monoclinic Al$_4$BP$_5$ (space group Cm) by vdW-DF-C09 -> atomic volume 18.8 Å³ per atom
trigonal mercuric telluride (HgTe) (space group P3$_2$21), (10$\bar{1}$0) slab, 13.0 Å film by PBEsol -> computed E$_{gap}$ 0.84 eV [observed: bulk HgTe (F-43m): band gap 0.0 eV (300 K)]
α-PbF2 (space group Pnma), (010) surface, 9.6 Å film by r²SCAN (remark: doubtful: it includes the strain energy of another functional's geometry) -> surface energy σ 0.41 J/m²
rhombohedral elemental silver (Ag) (space group R$\bar{3}$m), (0001) slab, 7.3 Å film by rev-vdW-DF2 -> surface energy σ 1.04 J/m² [observed: Ag (Fm-3m): mean surface energy 1.14 J/m² (crystal-vapor)]
monoclinic ordered Sb$_2$S$_{0.5}$SeTe$_{1.5}$ (space group Cm) by HSE06 -> computed E$_{gap}$ 0.36 eV
B2 CoFe(110) surface (space group Pm$\bar{3}$m), 8.0 Å film by PBE (remark: doubtful: it includes the strain energy of another functional's geometry) -> surface energy σ 2.54 J/m²
rhombohedral ordered GeS$_{0.5}$Te$_{0.5}$(11$\bar{2}$0) surface (space group R3m), 10.0 Å film by HSE06@PBE -> ionization energy 4.91 eV
tetragonal RuCoAl$_2$ (space group P4/mmm), neutral missing Co atom (v$_{\mathrm{Co}}$), 32-atom cell by PBEsol -> near-Fermi-level density of states (DOS, window half-width ≈ 0.4 eV) 0.634 states/eV per atom
hafnium diselenide (HfSe$_2$), freestanding sheet by PBEsol -> average in-plane Young's modulus Y$_{2D}$ 70.42 N/m
trigonal MgAl$_2$SiO$_6$ (space group P$\bar{3}$m1), neutral missing Mg atom (v$_{\mathrm{Mg}}$), 40-atom cell, from the pure elements by r2SCAN+D4 (remark: doubtful: it includes the strain energy of another functional's geometry) -> defect formation energy 10.03 eV
Ti2W3 (space group C2/m) by EAM (force field) -> B$_0$ 190 GPa
Sn2S3Te (space group Ima2), Cl substituting for S (site 1 of 2), 1 in 12 by PBE -> substitution energy E$_{sub}$ -0.77 eV
SnSSe (space group Cm), Sb substituting for Se (site 4 of 4), 1 in 8 by PBE+D3(BJ) -> length of lattice vector a 23.89 Å, b-axis lattice constant 3.765 Å, lattice parameter c 6.617 Å, ΔV$_{atom}$/V$_{atom}$ -0.723 %
monoclinic Pt$_2$Ni$_3$ (space group C2/m) by PBEsol -> Ni–neighbour distance averaged over the 12 closest atoms 2.594 Å
epsilon-iron monosilicide(001) surface, 6.6 Å film by PBEsol (remark: doubtful) -> computed E$_{gap}$ 0.00 eV [observed: bulk FeSi (cubic B20, P213): band gap 0.07 eV (single crystal, 10 K, infrared reflectivity with Kramers-Kronig analysis)]
hexagonal LiC$_{12}$ (space group P6/mmm) by PET-MAD-S 1.6 (machine-learned potential) (remark: doubtful: it includes the strain energy of another functional's geometry) -> E$_{form}$ -0.12 eV per atom